{"compound": "K2PdBr4", "space_group": "P4/mmm", "method": "HSE06", "calculated minimum vertical gap between the valence and conduction bands [eV]": 2.50, "experiment": "optical gap 1.82 eV (single crystal, 8 K, optical absorption)"}